Simulation summary

Compound; Space group; Case; Theory; Remark; Calculated E_gap [eV]; expt.
Mg3Zr2; R-3m, rhombohedral; +3% biaxial strain in the (0001) plane, other dimensions held; HSE06; -; 0.00; -
chalcopyrite ZnSiN2; -; -; CAM-B3LYP; -; 7.86; -
Zn3TeO2; Cmc2_1, orthorhombic; -; HSE06; -; 1.46; -
BeMgSn2P4; I-42m; on the lattice of BeMgSn2As4; TASK; -; 1.14; -
Mg2Zn2S3Te; Amm2, orthorhombic; -3.6% uniaxial strain along [010], other dimensions held; r2SCAN+D3(BJ); -; 1.70; -
33R-SiC; -; +1% biaxial strain in the (11-20) plane, other dimensions held; GFN1-xTB (tight binding); -; 2.24; unstrained SiC (33R, R3m): band gap 3.0 eV (4.2 K)
Ba3Si5; P-62m; -; WC; -; 0.00; -
AgBa2TlI6; R3; on the lattice of KBa2TlI6; HSE06; -; 3.95; -
SrMgCu2Hg2; P-3m1, trigonal; -; HSE06; -; 0.00; -
α-ThSi2-type LaGe2; -; -; AM05; -; 0.00; band gap 0 eV (ThSi2 type (tI12), a metal, no gap)
Ca2RhCuGa; Imm2, orthorhombic; at 1.5 GPa; r2SCAN+SOC; -; 0.00; -
Na5Li3O4; P-43m, cubic; -; LDA; -; 2.96; -
Ga4AlSb5; Imm2, orthorhombic; +6.75% shear strain between [001] and [010]; HSE06; -; 0.45; Al0.2Ga0.8Sb (alloy, F-43m): band gap 0.94 eV (300 K, cast ingot, p-type 8.6e17 to 2.8e18 cm-3, optical)
Ti3Pt2Si; P4/mmm; -; LDA; -; 0.00; -
zinc-blende MgSe; F-43m; -0.8% biaxial strain in the (001) plane; HSE06; -; 3.65; unstrained MgSe (zinc blende, F-43m): band gap 4.05 eV (300 K)
Zr2AgAl; Pmm2; on the lattice of Zr2AgIn; HSE06; -; 0.00; -
Cu3Sn; P6_3/mmc, hexagonal; +2% biaxial strain in the (0001) plane; HSE06; -; 0.00; unstrained Cu3Sn (Cmcm): band gap 0 eV (metallic, no gap)
ZrSiC2; P63mc; -1.5% biaxial strain in the (0001) plane; PBEsol; -; 0.71; -
In4PN2Sb; Pm, monoclinic; -; HISS; -; 0.00; -
ZrSn2SSe5; P3m1, trigonal; on the lattice of TiSn2SSe5; LDA; doubtful: the gap is so narrow that the bands may be crossed or inverted; 0.04; -
K2MgCdP2; P-4m2, tetragonal; on the lattice of K2MgCdAs2; GW (G0W0@r2SCAN); -; 1.67; -
Au2SnSb; R-3m; +1.5% biaxial strain in the (11-20) plane; r2SCAN; -; 0.00; -
AlCo3Pt2; P2/m, monoclinic; -; BLYP+SOC; -; 0.00; -
WV3N4; Pmm2, orthorhombic; on the lattice of WMo3N4; PBEsol; -; 0.00; -